Computed values

Within DFT (r2SCAN), Sb$_2$SSeI$_2$ [#11] is found to have a computed E$_g$ of 1.63 eV.
Within HSE06@PBE, W$_2$TeO$_9$ [#65] is found to have a computed E$_g$ of 2.25 eV.
ordered Ba$_{0.5}$Sr$_{0.5}$HfO$_3$ [#25] (+3% (100) biaxial strain, out-of-plane dimension fixed) was studied in DFT-PBEsol, where its computed E$_g$ equals 3.44 eV.
Within DFT-PBEsol, In$_3$PAs$_2$ [#25] (ε$_{biax}$ = -2% in the (001) plane) is found to have a computed E$_g$ of 0.00 eV. Experimentally, unstrained In3PAs2 (alloy, F-43m) has a band gap of 0.7 eV (0 K, transmission edge and photoluminescence).
Within optB88-vdW, LaPd3Se4 [Pm-3n] (+0.75% biaxial strain in the (110) plane) is found to have a computed E$_g$ of 0.00 eV.
fluorite-type BaF$_2$ was studied in rSCAN, where its computed E$_g$ equals 7.24 eV. As measured, it has a band gap of 10.59 eV.
Within DFT (r2SCAN), TiTaSi$_2$ [#187] (ε$_{biax}$ = -3.6% in the (010) plane) is found to have a computed E$_g$ of 0.00 eV.
MnCo [#221] (ε$_{biax}$ = -3% in the (111) plane) was studied in SCAN, where its computed E$_g$ equals 0.00 eV.
Within DFT-PBE, TlInAsBr [Fmmm] (+2% biaxial strain in the (100) plane) is found to have a computed E$_g$ of 0.00 eV.
Within PBEsol+D3(BJ), In$_7$P$_4$As$_3$ [#8] (+2.4% (001) biaxial strain, out-of-plane dimension fixed) (remark: doubtful: so small a gap may close between the k-points) is found to have a computed E$_g$ of 0.06 eV.
Within DFT-PBE, rhombohedral BaTiO3 [R3m] (+2% biaxial strain in the (0001) plane) is found to have a computed E$_g$ of 2.65 eV. Measurements on unstrained BaTiO3 (tetragonal, P4mm) find a band gap of 3.3 eV.
Within DFT-PBEsol, PbSiGe$_2$ [#160] (ε$_{biax}$ = -1% in the (11$\bar{2}$0) plane) is found to have a computed E$_g$ of 0.00 eV.
Within LAK, wolframite-type ScTaO4 [P2/c] is found to have a computed E$_g$ of 4.86 eV.
Bi2STe2 [R3m] (at 1.5 GPa) was studied in DFT (LDA), where its computed E$_g$ equals 0.36 eV. Experiment gives Bi2STe2 (R-3m) at ambient pressure a band gap of 0.22 eV (polycrystal, from the Seebeck coefficient against temperature).
Within HSE06@PBE, ordered AlP$_{0.375}$As$_{0.625}$ [#8] (Cm atomic arrangement with 50% mixed pairs) is found to have a computed E$_g$ of 2.09 eV.
Within DFT (r2SCAN), In$_3$Ga$_2$AlSb$_6$ [#156] (P3m1 atomic arrangement with 12% mixed pairs) (remark: doubtful: so small a gap may close between the k-points) is found to have a computed E$_g$ of 0.03 eV.
Mo5Ge3 [I4/mcm] (+0.8% biaxial strain in the (001) plane) was studied in DFT-PBE, where its computed E$_g$ equals 0.00 eV. Experimentally, unstrained Mo5Ge3 (I4/mcm) has a band gap of 0 eV (metallic, no gap).
Within hybrid DFT (HSE06), Pb$_3$ZrHf$_2$O$_9$ [#6] is found to have a computed E$_g$ of 3.70 eV.
CuWSe4 [P2/m] was studied in DFT (LDA), where its computed E$_g$ equals 0.00 eV.
Ti2RuAl3 [I-4m2] (+2.4% biaxial strain in the (001) plane, other dimensions held) was studied in DFT (r2SCAN), where its computed E$_g$ equals 0.00 eV.
Within GW (G0W0@PBE), HCdOBr [#186] (cell parameters taken from HCdOCl) is found to have a computed E$_g$ of 3.27 eV.
Within DFT-PBE, BaHgPb [C2/m] (+3% biaxial strain in the (001) plane) is found to have a computed E$_g$ of 0.00 eV.
Si$_5$C$_3$ [#8] (ε$_{biax}$ = -0.8% in the (001) plane) was studied in DFT-PBEsol, where its computed E$_g$ equals 0.00 eV.
Within hybrid DFT (HSE06), TiSiO$_4$ [#46] (P = 3 GPa) is found to have a computed E$_g$ of 5.72 eV.